Simulation summary

crystal & symmetry & observed & theory & bulk elastic modulus [GPa] \\
\hline
orthorhombic ErPt & Pnma & - & r²SCAN & 118 \\
orthorhombic La2PdGe3 & Imm2 & - & r²SCAN & 84 \\
orthorhombic Sr3GeP4 & Pnma & - & r²SCAN+rVV10 & 48 \\
hexagonal Ca3GaN3 & P63/m & - & r²SCAN & 88 \\
AuSn4As2 & P-1 & - & r²SCAN+rVV10 & 58 \\
tetragonal SrIn2Se4 & I422 & - & r²SCAN+rVV10 & 33 \\
tetragonal ordered NiIn0.2Al0.8 & P4/mmm & - & r²SCAN & 166 \\
cubic LuV2Al20 & Fd-3m & - & r²SCAN & 102 \\
MgAg2Bi & P4/mmm & - & r²SCAN & 66 \\
orthorhombic La2ZnS4 & Pnma & - & r²SCAN+rVV10 & 60 \\
rhombohedral PdAl & R-3 & - & r²SCAN & 166 \\
monoclinic Ag2NiCr2Se6 & C2/m & - & r²SCAN & 58 \\
alpha′-FeCo & - & bulk modulus = 188 GPa (300 K) & r²SCAN & 201 \\
orthorhombic TbGa & Cmcm & - & r²SCAN & 72 \\
monoclinic Nd5Cu5O13 & P2/m & - & r²SCAN & 164 \\
rhombohedral Ba2FePtO6 & R-3m & - & r²SCAN+U & 128 \\
SrIrAl2 & R-3m & - & r²SCAN & 76 \\
monoclinic CsTi3Si2O(PO4)6 & C2/c & - & r²SCAN+U & 53 \\
Cs2Hg3Ge2S8 & P-1 & - & r²SCAN+rVV10 & 21 \\
rutile iron(II) fluoride & P42/mnm & bulk modulus = 99.6 GPa (rutile, isothermal, converted from adiabatic, ultrasonic) & r²SCAN+U & 108 \\
tetragonal Pd6GaBi & P4/mmm & - & r²SCAN & 159 \\
orthorhombic Y2CoIrAl & Imm2 & - & r²SCAN & 107 \\
Y8CSe4S3 & R-3m & - & r²SCAN & 90 \\
Y9Mg5Rh4 & P4/mmm & - & r²SCAN & 59 \\
tetragonal YScGe & I4/mmm & - & r²SCAN & 76 \\
monoclinic MgPt2 & C2/m & - & r²SCAN & 179 \\
orthorhombic NiPt4Ga & Cmmm & - & r²SCAN & 238 \\
monoclinic Ba2Pt2In3Sn & Cm & - & r²SCAN & 54 \\
Y6PTe3S2 & C2/m & - & r²SCAN+rVV10 & 80 \\
hexagonal Ba3Sr2Bi3 & P63/mcm & - & r²SCAN+rVV10 & 28 \\
tetragonal Mn7GeN2 & P4/mmm & - & r²SCAN & 108 \\
cubic Sr2PtHfO6 & Fm-3m & - & r²SCAN & 185 \\